RbAgHgSe2 (space group C2/m), Ni substituting for Ag, 1 in 6 by SevenNet-0 (machine-learned potential) -> energy of substitution 0.42 eV
BaGa2O4 (space group Fd-3m) by MS-B86bl -> calculated band gap Eg 1.79 eV
Ga₆N₃P₂As (space group C222), Si substituting for P (Si_P), 1 in 4 by MACE-MPA-0 (machine-learned potential) -> energy of substitution 1.54 eV
CoPS (space group Pmn21), (010) surface, 17.5 Å film by DFT-LDA (remark: doubtful: it includes the strain energy of another functional's geometry) -> surface formation energy 1.96 J/m2
Li₂O, (311) surface slab, about 14 Å thick, with Ag for the outermost Li by TM -> VBM depth below vacuum 4.70 eV
TaZn₂ (space group P6₃/mmc) by BLYP (remark: doubtful: the average over energy may be far from the value at the Fermi level itself, and can even change the other way) -> D(E) averaged from about 0.4 eV below to about 0.4 eV above EF 0.633 states/eV per atom
GaAlAs2 (space group Imm2), (100) surface, 7.4 Å film by r2SCAN meta-GGA -> average nearest-neighbor distance ⟨dNN⟩ 2.588 Å, height difference between the highest and lowest nuclei in the film 7.172 Å, closest atom–atom distance 2.578 Å
Ti2Cr2GaS8 (space group Imm2), neutral Ga-on-Cr antisite, 26-atom cell by r2SCAN meta-GGA -> D(E) averaged from about 0.4 eV below to about 0.4 eV above EF 0.115 states/eV per atom, spin polarisation near the Fermi level 59.86 %, net spin magnetic moment per cell 10.92 μB, largest local magnetic moment (spin contribution) 2.800 μB
Pd₃Si₄ (space group C2/m) by r2SCAN meta-GGA -> volume 15.8 Å³/atom
vacancy-ordered double perovskite Cs₂SnBr₆, (111) surface plane, 12.5 Å film by GGA-PBEsol -> VBM depth below vacuum 6.26 eV
ScAuIn (space group P6̄m2), (112̄0) surface plane, 9.3 Å film by GGA-PBEsol -> D(E) averaged from about 0.2 eV below to about 0.2 eV above EF 1.059 states/eV per atom
BaCoSO (space group P2₁/m), Na substituting for Ba (Na_Ba), 1 in 8 by HSE06 hybrid DFT -> calculated width of the largest electronic gap close to EF 2.021 eV, calculated electronic gap between occupied and empty levels 2.021 eV, net spin magnetic moment per cell 1 μB, largest local magnetic moment (spin contribution) 2.799 μB [measured: undoped BaCoSO (Cmcm): band gap = 1.3 eV (single crystal, 295 K, optical conductivity from reflectance)]
Ba₂N₂At (space group C2/c) by GGA-PBEsol -> bulk modulus 36 GPa
Ba3Ag5 (space group Cmcm), (110) surface, 8.9 Å film by GGA-PBEsol -> average nearest-neighbor distance ⟨dNN⟩ 2.939 Å, height difference between the highest and lowest nuclei in the film 7.883 Å, closest atom–atom distance 2.741 Å
ScGeTe₃, Se substituting for Te (Se_Te) (next to 3 Ge and 3 Sc) in a sheet, 1 in 12 by N12 -> work function φ 5.01 eV
Mn₃AuN (space group Pm3̄m) by r2SCAN+rVV10 (remark: not the ground state) -> D(E) averaged from about 0.4 eV below to about 0.4 eV above EF 0.257 states/eV per atom, spin polarisation near the Fermi level -18.90 %, largest local magnetic moment (spin contribution) 3.463 μB
TaNbMoMn (space group P4mm), Fe substituting for Mn (Fe_Mn), 1 in 8 by SevenNet-l3i5 (machine-learned potential) -> energy of substitution -0.23 eV
In₄AlSb₅ (space group I4̄), Ti substituting for Al (Ti_Al), 1 in 4 by BEEF-vdW (remark: doubtful: the moment doesn't fit the electron count, so bands are partly filled on this k-mesh) -> calculated width of the largest electronic gap close to EF 0.263 eV, calculated electronic gap between occupied and empty levels 0.000 eV
GeGaSbSe, two-dimensional structure by r2SCAN+D3(BJ)-ATM (remark: doubtful) -> VBM depth below vacuum 5.08 eV
MgCd4S5 (space group R3m), (11-20) surface, 6.2 Å film by r2SCAN meta-GGA -> CBM depth below vacuum 3.76 eV
kyanite (Al₂SiO₅), Pt substituting for Al (Pt_Al) (site 4 of 4), 1 in 8 by GGA-PBEsol -> net spin magnetic moment per cell 1 μB, largest local magnetic moment (spin contribution) 0.537 μB
LaPdSn (space group P-62m) by TM -> calculated band gap Eg 0.00 eV
TaTe₄ (space group Cccm) by B3PW91 (remark: doubtful) -> calculated electronic gap between occupied and empty levels 0.186 eV
AgCuIn2Bi2 (space group F222), neutral Ag vacancy, 36-atom cell, from the pure elements by rev-vdW-DF2 (remark: doubtful: it includes the strain energy of another functional's geometry) -> formation energy -0.04 eV
HgZn₂O₃ (space group Fdd2) by r2SCAN meta-GGA -> E_form -1.14 eV/atom
USi₂ (space group I4₁/amd) by r2SCAN meta-GGA -> lattice parameter a 3.865 Å, c-axis length 14.08 Å, D_calc 9.287 g cm⁻³, average nearest-neighbor distance ⟨dNN⟩ 2.514 Å, closest atom–atom distance 2.288 Å [measured: a = 3.922, c = 14.154 Å (diffraction), density = 8.98 g/cm³ (body-centred tetragonal, theoretical density)]
NaMg₂AlSe₄ (space group I4̄2m) by vdW-DF2 -> calculated band gap Eg 2.19 eV
Rh₄PtAl₅ (space group P4/mmm) by BEEF-vdW -> D(E) averaged from about 0.2 eV below to about 0.2 eV above EF 0.279 states/eV per atom
Sc₃Hf₃MnSe₂ (space group P6̄2m) by MACE-MPA-0 (machine-learned potential) (remark: doubtful: it relaxed to a cell whose proportions differ from the given one's by over 8%) -> polycrystalline shear modulus in the Voigt-Reuss-Hill approximation 40.01 GPa, modulus of elasticity (Hill average) 104.5 GPa, elastic stiffness c11 130.6 GPa, elastic stiffness c12 66.66 GPa, elastic stiffness c13 71.01 GPa, elastic stiffness c33 128.6 GPa
Pt₂Sn₃ (space group P6₃/mmc) by DFT-LDA -> D(E) averaged from about 0.4 eV below to about 0.4 eV above EF 0.343 states/eV per atom
Nb₆PtAl (space group Pm3̄), Ge substituting for Al (Ge_Al), 1 in 4 by r2SCAN meta-GGA -> D(E) averaged from about 0.4 eV below to about 0.4 eV above EF 1.122 states/eV per atom
L12 MnNi₃, vanadium substituting for Mn, 1 in 8 by r2SCAN meta-GGA (remark: doubtful) -> energy of substitution 0.01 eV